Calculated properties

Re1 Te2 [#164]; rev-vdW-DF2; total magnetic moment per atom 0.34 μB/atom
Eu4Zn3Si5 [P-6m2]; PBE+U; total magnetic moment per atom 0.00 μB/atom
FeNi7 [Cmmm], +2.4% uniaxial strain along [001]; PBEsol; total magnetic moment per atom 0.86 μB/atom
Co1 Cu1 Mn2 Sb2 [#115], +3% biaxial strain in (100), no Poisson relaxation; revPBE; total magnetic moment per atom 1.33 μB/atom
CuAl2-type CrSb$_{2}$ [#140], ferromagnetic; revTPSS; total magnetic moment per atom 0.70 μB/atom [experiment: CrSb2 (I4/mcm): saturation moment per atom = 0.4 μB (saturation moment)]
Co2CO [P-6m2], on the lattice of Cr2CO; PBE; total magnetic moment per atom 0.53 μB/atom
Gd1 O2 [#225], under an applied pressure of 4 GPa; WC; total magnetic moment per atom 2.00 μB/atom
Mn1 Na1 O3 Tl1 [#70]; PBE+U; total magnetic moment per atom 0.00 μB/atom
Al5Co2MnPtNi [Pm]; PBEsol; total magnetic moment per atom 0.10 μB/atom
Mn2 O5 Sr2 [#55], (010) in-plane biaxial strain of -0.75%; PBEsol (remark: not the ground state); total magnetic moment per atom 0.89 μB/atom
As1 Fe1 Ti1 [#189]; PBE; total magnetic moment per atom 0.43 μB/atom
Ni2 Pt1 [#11], ferromagnetic; LDA; total magnetic moment per atom 0.52 μB/atom